Calculated properties

thenardite-type Cd₂SiO₄ was studied in MS2, where its elastic stiffness constant C33 equals 275 GPa, its elastic stiffness constant C44 equals 24.0 GPa and its elastic stiffness constant C66 equals 40.0 GPa. orthorhombic Ca₂Ge was studied in HSEsol, where its calculated min. direct gap equals 0.71 eV. Measurements on KNb3O8 (Cmcm) find a volume of 14.91 Å³/atom (diffraction). Within HSE06 hybrid DFT, potassium niobium oxide (KNb₃O₈) (Cmcm, orthorhombic) is found to have a volume of 15.2 Å^3/atom. Within RPBE, body-centered orthorhombic BeH₂ is found to have a G_iso of 21.4 GPa, a Young's modulus of a randomly oriented polycrystal of 46.0 GPa, an orientation-averaged Poisson's ratio of 0.0731, an elastic stiffness constant C11 of 31.8 GPa, an elastic stiffness constant C12 of -3.2 GPa and an elastic stiffness constant C13 of -0.1 GPa. sodium indium telluride (NaInTe₂) (I4/mcm, tetragonal) (geometry: r2SCAN-rVV10) was studied in mBJ, where its calculated electronic band gap equals 1.26 eV. In experiments on RuSb2 (Pnnm), a = 5.951, b = 6.674, c = 3.179 Å (diffraction, on the paper's own axes). Within DFT (PBEsol), marcasite-type RuSb₂ (Pnnm, orthorhombic) is found to have an a of 5.956 angstrom, a lattice parameter b of 6.664 angstrom and a c-axis lattice parameter of 3.176 angstrom. Experimentally, CsSCN (Pnma) has a formation enthalpy of -50 kcal/mol (298 K, thiocyanate). CsSCN (Pnma, orthorhombic) was studied in HSEsol, where its formation enthalpy equals -0.46 eV atom⁻¹. Within B3LYP, the Pd-Al compound Pd₂Al (Pnma, orthorhombic) is found to have an a of 5.635 angstrom, a lattice parameter b of 4.060 angstrom and a c-axis lattice parameter of 7.899 angstrom. Within DFT (PBEsol), Na₂B₈O₁₃ (P2₁/c, monoclinic) is found to have an a of 8.480 angstrom, a lattice parameter b of 17.897 angstrom, a c-axis lattice parameter of 6.543 angstrom and a beta of 95.77 °. Experiment gives Ba3P3O10Cl (Pca21) a = 14.277, b = 5.597, c = 14.159 Å (293 K, diffraction, on the paper's own axes). Within r²SCAN0, Ba3P3O10Cl (Pca21) is found to have an a of 14.212 angstrom, a lattice parameter b of 5.591 angstrom and a c-axis lattice parameter of 14.133 angstrom. hexagonal AlCe₃ was studied in r²SCAN+D3, where its spin magnetic moment μS on the cerium atom equals 0.73 μB. Within QSGW with the vertex, Zn₂MoO₇Se (P2₁, monoclinic) (r2SCAN-optimized structure) is found to have a calculated min. direct gap of 7.03 eV. In the lab, Co3S4 (Fd-3m) shows a = 9.36 Å (spinel). linnaeite (Co₃S₄) was studied in BLYP, where its a equals 9.592 angstrom. Within DFT-LDA, In₂Li₂GeS₆ (Cc, monoclinic) is found to have a formation enthalpy of -0.79 eV atom⁻¹. K2CuGa3Se6 (C2/c) was studied in vdW-DF3-opt2, where its a equals 11.053 angstrom, its lattice parameter b equals 11.070 angstrom, its c-axis lattice parameter equals 20.739 angstrom and its beta equals 97.73 °. Experimentally, LaAuSb2 (P4/nmm) has a = 4.436, c = 10.432 Å (diffraction). LaAuSb2 (P4/nmm) was studied in SCAN, where its a equals 4.455 angstrom and its c-axis lattice parameter equals 10.463 angstrom.